Calculated properties

compound; symmetry; theory; formation energy [eV/atom]; observed
Pt4Ni; I4/m; r2SCAN meta-GGA; -0.1; -
CrCd15Si16N32; P1; r2SCAN meta-GGA; -0.7; -
BiPd6Ti; P4/mmm; r2SCAN+rVV10; -0.4; -
L12 Al3Ti; -; r2SCAN+rVV10; -0.4; Al3Ti (I4/mmm): formation enthalpy -148 kJ/mol, or -0.383 eV per atom (at 298 K, by direct reaction calorimetry)
TaRbCl6; R-3; r2SCAN+rVV10; -1.9; TaRbCl6 (phase not stated): formation enthalpy -1363.9 kJ/mol (single crystal, 298 K)
RuY3Ge3; C2/m; r2SCAN meta-GGA; -0.9; -
Fe4ScSi2; Pnnm; r2SCAN meta-GGA; -0.4; -
RuTh3Te2; P4/mmm; r2SCAN+rVV10; -0.8; -
CrC; Fm-3m; DFT (PBEsol); 0.1; -
InLaO; P4/nmm; r2SCAN meta-GGA; -2.2; -
AlBiO3; Pcca; r2SCAN meta-GGA; -2.3; -
Bi2SnSr2; Immm; r2SCAN meta-GGA; -0.8; -
Bi3TeS6; P21/m; r2SCAN+rVV10; -0.3; -
TaTi8AlCa10Si10O50; P-1; r2SCAN meta-GGA; -3.3; -
RuInO4; I41md; r2SCAN meta-GGA; -1.3; -
Mo2AlNaO8; C2/c; r2SCAN+rVV10; -2.4; -
HgZrAs2O8; C2/m; r2SCAN+rVV10; -1.8; -
Na3Ge3Mo2O12; Ia-3d; r2SCAN meta-GGA; -2.0; -
Cu16CdZn7Si8S32; Cm; r2SCANh; -0.7; -
MoCeO4; C2/c; r2SCAN meta-GGA; -2.9; -
MgSb2O6; P-31m; r2SCAN+rVV10; -1.9; MgSb2O6 (bystromite (tetragonal), P42/mnm): formation enthalpy -1743 kJ/mol (powder, 298.15 K, high-temperature oxide melt solution calorimetry)
wurtzite LiBr; -; r2SCAN meta-GGA; -1.7; LiBr (NaCl type, Fm-3m): formation enthalpy -83.9 kcal/mol (298 K)
BeZn2Te3; Cc; r2SCAN+rVV10; -0.5; -
Ba(IO3)2·H2O; C2/c; r2SCAN+rVV10; -1.2; formation enthalpy -1337 kJ/mol for Ba(IO3)2(H2O) (monoclinic, 298 K)